DFT results

ZrSnO3 in P21/c / DFT-HSE06 / atomic volume 14.2 Å^3/atom
orthorhombic SrMn2O8 in Fddd, No. 70 / r2SCAN+U / atomic volume 13.5 Å^3/atom
monoclinic LaSc(BO3)2 in P21/m, No. 11 / DFT-r2SCAN / atomic volume 10.9 Å^3/atom
monoclinic Ag2HgSiO4 in Cc, No. 9, no spin / DFT-r2SCAN / atomic volume 14.2 Å^3/atom
rhombohedral WMo2C3 in R32, No. 155 / DFT-r2SCAN / atomic volume 10.4 Å^3/atom
3R-zirconium(II) chloride / HSE06+D3 / atomic volume 20.3 Å^3/atom; vs experiment: volume 21.33 Å³/atom (diffraction)
tetragonal Mg2SnO4 (magnesium orthostannate) in P4122, No. 91 / r2SCAN+rVV10 / atomic volume 11.4 Å^3/atom
defect chalcopyrite zinc gallium sulfide / DFT-r2SCAN / atomic volume 21.0 Å^3/atom
hexagonal Pr4Ni25 in P6/mmm, No. 191 / DFT-r2SCAN / atomic volume 14.1 Å^3/atom
NiIn in C2/m / DFT-r2SCAN / atomic volume 16.4 Å^3/atom
SrYAgS3 in C2/m / DFT-r2SCAN / atomic volume 23.3 Å^3/atom
tetragonal BeIn2S4 in I-4, No. 82 / r2SCAN+rVV10 / atomic volume 21.9 Å^3/atom
monoclinic Al15BiSb8As8 in C2, No. 5 / HSEsol / atomic volume 26.0 Å^3/atom
cubic NdB6 (neodymium hexaboride) in Pm-3m, No. 221 / DFT-r2SCAN / atomic volume 10.1 Å^3/atom; vs experiment: volume 10.05 Å³/atom (diffraction)
orthorhombic Ba3Cu2ScInO5Te2 in Cmcm, No. 63 / DFT-HSE06 / atomic volume 18.9 Å^3/atom
cubic MgPtTe in F-43m, No. 216 / DFT-r2SCAN / atomic volume 21.4 Å^3/atom